Calculations on rock salt tin arsenide (Fm-3m) (at 1 GPa) with DFT (PBEsol) yield a bulk modulus B of 79 GPa.
With r2SCAN+D3(BJ), we obtain for RaMgPH (P3m1) (+1% biaxial strain in the (0001) plane, other dimensions held) a strain energy of 1.890 meV per atom and a mean in-plane normal stress in the tension-positive convention of 1.325 GPa.
Calculations on PdAuAgIn (I-4m2) (-3.6% biaxial strain in the (100) plane, other dimensions held) with DFT (PBEsol) yield a density of states within about 0.2 eV of the Fermi energy of 0.361 states/eV per atom, an average vF of 9.379 10⁵ m/s, a strain energy of 46.46 meV per atom and a mean in-plane normal stress in the tension-positive convention of -13.75 GPa.
Calculations on Cd3Zn2Se2Te3 (Imm2) (+2% biaxial strain in the (010) plane, other dimensions held) with HSE12+SOC yield a calculated minimum vertical band gap of 1.345 eV, a strain energy of 7.872 meV per atom and a mean in-plane normal stress in the tension-positive convention of 2.021 GPa.
With PBEsol+D3(BJ), we obtain for B1 zinc oxide a volume per atom of 9.5 Å^3/atom. When ZnO (P63mc) is measured, the volume is 11.90 Å³/atom (293 K, diffraction).
Calculations on CaIrRuSi2 (I-4m2) with HSE06 hybrid DFT yield a calculated VBM–CBM gap of 0.00 eV.
Calculations on In4P2AsSb (P3m1) with DFT (PBEsol) (remark: without LO-TO splitting) yield a top zone-centre optical mode of 310 cm-1.
With r2SCAN+D3(BJ)-ATM, we obtain for Li2InGaS3Se (P1) (remark: doubtful: it includes the strain energy of another functional's geometry) a ΔEf of -1.18 eV per atom.